Computed values

Crystal & Symmetry & System & measured & Method & Remark & Result \\
\hline
Al2CuCo & P4/mmm & under uniaxial strain of +1.5% in the [001] direction & - & GGA-PBE & - & density of states within about 0.2 eV of the Fermi level 0.379 states/eV per atom; mean Fermi velocity 5.540 10⁵ m/s; spin polarisation near the Fermi level 3.58 %; largest spin moment on one atom 0.489 μB; energy relative to the unstrained cell 0.618 meV/atom; uniaxial stress, positive in tension 0.981 GPa \\
rhombohedral bismuth selenide & - & under biaxial strain of +2% in the (0001) plane & unstrained Bi2Se3 (quintuple-layer structure, R-3m): band gap = 0.3 eV (ARPES) & HSE & - & theoretical band gap 0.45 eV \\
NiMn2O3 & P-3m1 & - & - & GGA-PBE & - & net magnetic moment 0.00 μB/atom \\
Pt2SSe3 & P-3m1 & P-3m1 order with 25% unlike pairs & - & r²SCAN & doubtful: it includes the strain energy of another functional's geometry & formation energy -0.41 eV/atom \\
Pt5La & P6/mmm & under biaxial strain of -1.5% in the (0001) plane & - & GGA-PBE & - & energy relative to the unstrained cell 9.060 meV/atom; mean in-plane stress, positive in tension -5.185 GPa \\
HgZn2S2Se & P3m1 & - & - & DFT-LDA & without LO-TO splitting & highest zone-center phonon frequency 337 cm-1 \\
AuAsP2S7 & C2 & - & - & GGA-PBEsol & - & formation energy -0.06 eV/atom \\
InKPI & R3m & - & - & PET-OMat-S (machine-learned potential) & - & formation energy -0.61 eV/atom \\
Fe2CaP2 & I4/mmm & - & - & PET-OMat-S (machine-learned potential) & - & formation energy -0.86 eV/atom \\
InNaF4 & R-3m & - & - & GGA-PBE & - & elastic constant C33 79.40 GPa; elastic constant C44 29.29 GPa; Poisson's ratio (Hill average) 0.324; longitudinal speed of sound in a polycrystal 4.502 km/s; transverse speed of sound in a polycrystal 2.295 km/s; elastic Debye temperature 320.8 K \\
NaLaRu2O6 & Imm2 & - & - & r²SCAN & - & lattice constant a 5.483 Å; lattice constant b 7.707 Å; lattice constant c 5.540 Å; density 6.525 g/cm³; mean distance to the nearest neighbour 2.056 Å \\
ScAu2 & I4/mmm & - & - & GGA-PBEsol & - & density of states within about 0.2 eV of the Fermi level 0.354 states/eV per atom; mean Fermi velocity 5.750 10⁵ m/s; Drude plasma energy (mean over directions) 4.541 eV; Drude plasma energy (in the basal plane) 4.739 eV; Drude plasma energy (along c) 4.117 eV; resistivity times mean free path, ρλ (mean over directions) 16.14 10⁻¹⁶ Ω m² \\